Simulation summary

With rev-vdW-DF2, we obtain for Ba2AgAu4Bi3 in P-4m2 a lowest optical phonon frequency at Γ (imaginary shown as negative) of -27.81 cm^-1. With PET-MAD-S 1.6 (machine-learned potential), we obtain for BiF6Li in No. 149 a lowest optical phonon frequency at Γ (imaginary shown as negative) of 119.6 cm^-1. Calculations on CaCo2SiP in I4mm with PET-OMat-S (machine-learned potential) yield a lowest optical phonon frequency at Γ (imaginary shown as negative) of 207.2 cm^-1. With hybrid DFT (HSE06), we obtain for Au4BaPt in No. 65 a lowest optical phonon frequency at Γ (imaginary shown as negative) of 43.93 cm^-1. Calculations on MoP2 in C2/m (+3% biaxial strain in the (001) plane, other dimensions held) with PET-OMat-S (machine-learned potential) yield a lowest optical phonon frequency at Γ (imaginary shown as negative) of 162.6 cm^-1. With DFT (r2SCAN), we obtain for CrF6Sb in No. 148 a lowest optical phonon frequency at Γ (imaginary shown as negative) of 114.5 cm^-1. Calculations on MgNZr3 in No. 47 (at 8 GPa) with MACE-MPA-0 (machine-learned potential) yield a lowest optical phonon frequency at Γ (imaginary shown as negative) of 112.1 cm^-1. Calculations on GdCuO2 in P63/mmc with DFT (PBEsol) (remark: doubtful) yield a lowest optical phonon frequency at Γ (imaginary shown as negative) of 28.46 cm^-1. With DFT (r2SCAN), we obtain for Ag3Na3Sb2 in No. 166 (-1% uniaxial strain along [0001]) a lowest optical phonon frequency at Γ (imaginary shown as negative) of 43.18 cm^-1. With DFT (r2SCAN), we obtain for Hf2CoCu in Fm-3m a lowest optical phonon frequency at Γ (imaginary shown as negative) of 71.10 cm^-1. Calculations on delafossite AgInO2 in No. 166 (-2% uniaxial strain along [11-20]) with PET-OMat-S+D3(BJ) (machine-learned potential) yield a lowest optical phonon frequency at Γ (imaginary shown as negative) of 76.64 cm^-1. With DFT (r2SCAN), we obtain for L12 HfPt3 a lowest optical phonon frequency at Γ (imaginary shown as negative) of 113.0 cm^-1. With SevenNet-l3i5 (machine-learned potential), we obtain for CoFeGeV in No. 216 a lowest optical phonon frequency at Γ (imaginary shown as negative) of 90.13 cm^-1. With PET-OMat-S (machine-learned potential), we obtain for AlFe2Mn in No. 225 (remark: not the ground state) a lowest optical phonon frequency at Γ (imaginary shown as negative) of 235.1 cm^-1. Calculations on cubic CTi (-0.75% uniaxial strain along [001]) with DFT (r2SCAN) yield a lowest optical phonon frequency at Γ (imaginary shown as negative) of 505.7 cm^-1, a basal-plane resistivity due to electron-phonon scattering at room temperature of 11.76 uOhm cm, a phonon contribution to the c-axis resistivity at room temperature of 11.30 uOhm cm, an EPC constant λ of 0.206 and a conduction-electron mean free path at room temperature of 23.14 nm. As measured, unstrained CTi (NaCl type, Fm-3m) has a resistivity of 52 μΩ cm (298 K) and a resistivity of 60 μΩ cm. With DFT (PBEsol), we obtain for GaP in Pa-3 a lowest optical phonon frequency at Γ (imaginary shown as negative) of 82.61 cm^-1, an average κ_L at room temperature of 29.85 W m⁻¹ K⁻¹ and a mean phonon thermal conductivity κ_ph at room temperature, excluding phonon-isotope scattering of 30.64 W m⁻¹ K⁻¹. In experiments on GaP (F-43m), the thermal conductivity is 110 W/(m K) (300 K).